DFT results

A Cd atom occupying a Ga lattice site in trigonal Al2GaNP2 in P3m1 (1 in 4) was studied in PBEsol, where its unit-cell edge length a equals 3.643 Å, its unit-cell edge length c equals 9.106 Å, its mean distance between the dopant and its 4 nearest neighbours equals 2.410 Å and its relative change in volume per atom equals 1.457 %.

Within PBE, Ga substituting for Si in GeSiO4 in I-4 (1 in 5) is found to have a total spin moment per cell of 1 Bohr magnetons and a largest local spin magnetic moment μ_spin of 0.174 Bohr magnetons.

The (110) facet of B2 potassium chloride in Pm-3m (8.1 Å film) was studied in PBE+D4, where its ionization potential (IP) equals 5.53 eV. As measured, KCl (phase not stated) has an ionisation energy of 8.6 eV (valence band below vacuum level, electron absorption).

orthorhombic tin(II) sulfide in Pnma was studied in HSE06, where its calculated energy gap equals 1.02 eV. When it is measured, the band gap is 1.16 eV (orthorhombic (GeS-type, Pnma), single crystal, 20 K, x-polarised optical absorption).

Within PET-OMat-S (machine-learned potential), a neutral Si vacancy defect (site 2 of 3) in orthorhombic strontium disilicide in Pnma (24-atom cell, Si-rich) is found to have an E_f of 1.12 eV.

trigonal Zn2SSe in P3m1 (under +1% of biaxial strain in the (0001) plane) was studied in PBE, where its unit-cell edge length a equals 3.982 Å and its unit-cell edge length c equals 6.457 Å.

rhombohedral NaLiTaNbO6 in R3 was studied in PBE, where its harmonic mean of the directional hole effective masses equals 2.977 m_e and its enthalpy of mixing ΔH_mix from the R3 end members Li2TaNbO6 and Na2TaNbO6 equals 16.59 meV atom⁻¹.

TiNb3Ru6Al2 in P-3m1 was studied in PET-OMat-S (machine-learned potential), where its lowest ω_opt(Γ) (< 0 if imaginary) equals 94.71 cm-1.

hexagonal Ti6BGa2 in P-62m was studied in PBEsol, where its ρ equals 5.418 g cm⁻³, its ⟨dNN⟩ equals 2.509 Å, its unit-cell edge length a equals 6.936 Å, its unit-cell edge length c equals 3.218 Å and its average nearest-neighbor distance around Ga (CN = 9) equals 2.693 Å.

Within vdW-DF2, the (110) facet of chalcopyrite copper gallium selenide (7.9 Å film) is found to have an E_vac − E_CBM of 4.10 eV. Experiment gives CuGaSe2 (I-42d) an electron affinity of 4 eV.

Within optB88-vdW, monoclinic MoReS4 in Cm is found to have a N(E) within ~0.2 eV of EF of 0.503 states/eV per atom.

Within LDA, the (010) facet of monoclinic MgCd4STe4 in Cm (9.1 Å film) is found to have an ionization potential (IP) of 5.72 eV.

Within PBE+D3(BJ), a two-dimensional crystal of Ga6Te5Se (remark: doubtful) is found to have an ionization potential (IP) of 5.33 eV.

monoclinic Li3PSeS3 in Cm was studied in LDA, where its E_f equals -0.97 eV atom⁻¹.

Within PBEsol, orthorhombic molybdenum nickel boride in Immm is found to have a N(E) within ~0.2 eV of EF of 0.364 states/eV per atom.

Within PBEsol, the (010) facet of orthorhombic Zr4CrN5 in Immm (4.5 Å film) is found to have a surface energy γ of 1.44 J m-2.

The (010) surface of AgCu4Al5 in Cm (8.2 Å film) was studied in PBEsol+D3(BJ) (remark: doubtful: it includes the strain energy of another functional's geometry), where its surface energy γ equals 1.98 J m-2.

cubic zirconium mononitride was studied in r2SCAN, where its N(E) within ~0.4 eV of EF equals 0.326 states/eV per atom, its G_VRH equals 157.7 GPa, its aggregate Young's modulus Y (VRH) equals 394.6 GPa, its C11 equals 552.2 GPa, its C12 equals 120.0 GPa and its C44 equals 127.5 GPa. In the lab, it shows a shear modulus of 157 GPa (cubic rocksalt), a Young's modulus of 510 GPa (fcc), a C11 of 471 GPa (rock salt), a C12 of 88 GPa (rock salt) and a C44 of 138 GPa (rock salt).

Within HSE06, the (10-10) facet of trigonal ScAl2N3 in P-3m1 (9.1 Å film) is found to have a calculated energy gap of 2.22 eV.

Within PBEsol, the (010) facet of monoclinic AuCuIn2O4 in C2/m (8.3 Å film) is found to have a ⟨dNN⟩ of 1.974 Å, a geometric slab thickness excluding atomic radii of 6.720 Å and a minimum atomic pair distance r_min of 1.840 Å.

Within r²SCAN+rVV10, a two-dimensional crystal of orthorhombic MnOF in Pnma (1 layer) is found to have a N(E) within ~0.2 eV of EF of 0.166 states/eV per atom, a spin polarization P close to the Fermi level of 100 % and a largest local spin magnetic moment μ_spin of 3.794 Bohr magnetons.

A neutral Si vacancy (site 3 of 5) in SnSi5C6 in P3m1 (48-atom cell) was studied in r²SCAN+rVV10 (remark: doubtful), where its total spin moment per cell equals 0.248 Bohr magnetons and its largest local spin magnetic moment μ_spin equals 0.325 Bohr magnetons.

The (010) facet of monoclinic Nb4CN in P2_1/m (7.8 Å film) was studied in PET-OMAD-S (machine-learned potential), where its surface energy γ equals 2.85 J m-2.

hexagonal Rb3Bi in P6_3/mmc was studied in WC, where its average volume per atom equals 49.4 A^3/atom.

P2-sodium cobalt oxide in P6_3/mmc was studied in PBE, where its average volume per atom equals 9.7 A^3/atom.

Cu substituting for Zr in ZrO2 in P42/nmc (1 in 8) was studied in RPBE, where its calculated largest Eg near the Fermi energy equals 3.017 eV and its calculated energy separation between the highest filled and lowest empty states equals 0.493 eV. In experiments on undoped ZrO2 (tetragonal, P42/nmc), the band gap is 5.8 eV.

The (111) surface of Cs2HfCl6 in Fm-3m (11.9 Å film) was studied in HSE06@PBE, where its calculated energy gap equals 5.88 eV. In the lab, bulk Cs2HfCl6 (Fm-3m) shows an optical gap of 5.6 eV (powder, photoluminescence excitation maximum of the intrinsic 375 nm emission).

Within r2SCAN, a Sb atom occupying a Se lattice site in trigonal SnSSe in P3m1 (under -1.2% of biaxial strain in the (0001) plane, 1 in 9) (remark: doubtful: it includes the strain energy of another functional's geometry) is found to have a substitutional energy of 2.13 eV.

Within HSE06, a two-dimensional crystal of monoclinic Bi2ScSbSe2Te4 in Pm (2 layers) is found to have a calculated energy gap of 1.16 eV.

A two-dimensional crystal of tungsten disulphide was studied in vdW-DF-cx, where its ionization potential (IP) equals 5.79 eV.

The (100) surface of NaBiS2 in Fdd2 (6.1 Å film) was studied in revPBE+D3(BJ), where its E_vac − E_CBM equals 3.89 eV.

Within r2SCAN, a Ga atom occupying an Al lattice site (11-fold site) in trigonal Pt2Al3 in P-3m1 (1 in 18) is found to have a unit-cell edge length a of 4.206 Å, a unit-cell edge length c of 5.199 Å, a mean distance between the dopant and its 11 nearest neighbours of 2.811 Å and a relative change in volume per atom of 0.119 %.